Calculated properties

1. rhombohedral InGaSe2 (indium gallium selenide) [R3m, No. 160]: PET-MAD-S 1.6+D3(BJ) (machine-learned potential) bulk modulus B0 31 GPa
2. Sc4In2GaAlN8 [Cm]: PET-MAD-S 1.6+D3(BJ) (machine-learned potential) bulk modulus B0 217 GPa
3. Ba2NbRuO6 [Fm-3m]: PBE bulk modulus B0 165 GPa
4. rhombohedral CdHg6Se2Te5 [R3m, No. 160]: MACE-MPA-0 (machine-learned potential) bulk modulus B0 37 GPa
5. orthorhombic SrCa3Zn2N4 (strontium calcium zinc nitride) [Amm2, No. 38]: PBEsol bulk modulus B0 83 GPa
6. monoclinic CaYScTe2Se2 [P2/m, No. 10]: PET-OMat-S+D3(BJ) (machine-learned potential) bulk modulus B0 42 GPa
7. perovskite rubidium manganese fluoride [Pm-3m, No. 221]: PBEsol (remark: not the ground state) bulk modulus B0 86 GPa [expt.: bulk modulus 68 GPa (cubic perovskite, adiabatic)]
8. hexagonal aluminum nitride (AlN) [P-6m2, No. 187]: r2SCAN+rVV10 bulk modulus B0 110 GPa [expt.: AlN (P63mc): bulk modulus 205 GPa]
9. Sc2InGaO6 [R3]: SevenNet-l3i5 (machine-learned potential) bulk modulus B0 172 GPa
10. triclinic Cs2Ge2I2ClBr3 [P1, No. 1]: PET-OMat-S+D3(BJ) (machine-learned potential) bulk modulus B0 13 GPa
11. rock-salt TaC [Fm-3m]: PBEsol bulk modulus B0 346 GPa [expt.: bulk modulus 344 GPa (room-temperature experiment of Brown et al. 1966)]
12. tetragonal Si2SnGe [P-4m2, No. 115]: GFN1-xTB (tight binding) bulk modulus B0 74 GPa
13. orthorhombic WMoN2 (tungsten molybdenum nitride) [Pmn21, No. 31]: PET-OMAD-S (machine-learned potential) bulk modulus B0 358 GPa
14. hexagonal Cu2InAlO4 (copper indium aluminum oxide) [P-6m2, No. 187]: SevenNet-0 (machine-learned potential) bulk modulus B0 137 GPa
15. silicon (Si): Tersoff (force field) bulk modulus B0 98 GPa [expt.: bulk modulus 98 GPa (cubic diamond, 298 K)]
16. rhombohedral ZnCdGeSiO6 [R3, No. 146]: MACE-MPA-0 (machine-learned potential) bulk modulus B0 84 GPa